Calculated properties

Crystal & Space group & Case & expt. & Functional & Remark & Result \\
\hline
Mg3CdHf4Ni6 & Pm & - & - & PBEsol & - & formation energy from the elements -0.2 eV/atom \\
AgBiSe2 & R3m, no. 160 & - & AgBiSe2 (R-3m): volume 24.77 Å³/atom (diffraction) & WC & - & volume per atom 30 Å³ per atom \\
C4H2N2O4 & P2_1/c, no. 14 & under an applied pressure of 6 GPa & - & r²SCAN+D3(BJ) & without LO-TO splitting & top zone-centre optical mode 3197 cm^-1 \\
Cu5Au5Sn2 & P2, no. 3 & under an applied pressure of 7.5 GPa & - & HSE06 & - & electronic DOS in a window of about ±0.4 eV centered on the Fermi energy 0.225 states/eV per atom \\
C14H18Br2At2N2 & P-1, no. 2 & under uniaxial strain of +0.75% in the [100] direction & - & r2SCAN & - & distance from N to its farthest first-shell neighbor 1.353 Å \\
C11H24Cl6Ga2Te2 & P-1, no. 2 & - & - & rVV10 & - & volume per atom 13 Å³ per atom \\
CsS3Br & R3m, no. 160 & at the lattice parameters of CsS3Cl & - & PBEsol & doubtful & electron band mass 6.11 m_e \\
Hf4SnS9Se & P3m1 & at 8 GPa & - & HSE06+D3 & - & volume per atom 20 Å³ per atom \\
Ta2Re2STe7 & P3m1, no. 156 & at the lattice parameters of V2Re2STe7 & - & HSE06 & - & net magnetization 0.1 μB per atom \\
MgLi4P2 & P4_2/mnm, no. 136 & - & - & HSE06 & - & calculated bandgap energy 0.8 eV \\
NiPd & Pmma, no. 51 & under an applied pressure of 9 GPa & - & PBEsol & - & net magnetization 0.5 μB per atom \\
Al3N2P & Cmc2_1, no. 36 & at the lattice parameters of Ga3N2P & - & HSE12s & - & calculated bandgap energy 3.6 eV \\
SbS2 & C2/m & -1.5% biaxial strain in the (001) plane & - & GW (G0W0 from r²SCAN) & - & calculated smallest direct gap 2.124 eV \\
CsInVCl6 & P312, no. 149 & 90° magnetic spiral & - & LDA & - & largest single-site spin moment (m_max) 2.564 Bohr magnetons; total energy difference ΔE relative to the FM-initialised state 0.004 meV per V atom \\
AuCN & P6mm, no. 183 & - & - & rev-vdW-DF2 & - & formation energy from the elements 0.4 eV/atom \\
chalcopyrite MgSiP2 & I-42d, no. 122 & - & - & r²SCAN+SOC & - & formation energy from the elements -0.5 eV/atom \\
C3H3BrN2O3 & P2_1/m, no. 11 & - & - & HSE06+D3 & - & lattice constant a 6.836 Å; unit-cell parameter b 6.383 Å; c lattice constant 7.031 Å; mass per unit volume 2.204 g/cm3; mean NN distance 1.270 Å; lattice angle β of the conventional cell 106.7 deg \\
KReF6 & Fm-3m, no. 225 & - & - & LDA & doubtful: it includes the strain energy of another functional's geometry & formation energy from the elements -2.5 eV/atom \\
BaCu2S2 & I4/mmm & +0.75% uniaxial strain along [110] & unstrained BaCu2S2 (phase not stated): band gap 2.3 eV & LDA & - & calculated bandgap energy 0.4 eV \\
C10F8 & P2_1/c, no. 14 & - & - & PBEsol+D3 & - & calculated smallest direct gap 3.023 eV \\
Rh7Al & Fm-3m & - & - & GFN1-xTB (tight binding) & - & softest optical mode frequency at q = 0 (negative if unstable) 108.7 cm^-1 \\
BiS2 & C2/m, no. 12 & under an applied pressure of 2 GPa & - & HSE06 & - & calculated smallest direct gap 1.909 eV \\
ordered GaSe0.75S0.25 & P6_3mc, no. 186 & - & - & r2SCAN & - & hole effective mass (harmonic mean over directions) 0.360 m_e \\
Te4As3PS2 & Cm, no. 8 & - & - & MACE-MPA-0+D3(BJ) (machine-learned potential) & - & volume per atom 27 Å³ per atom \\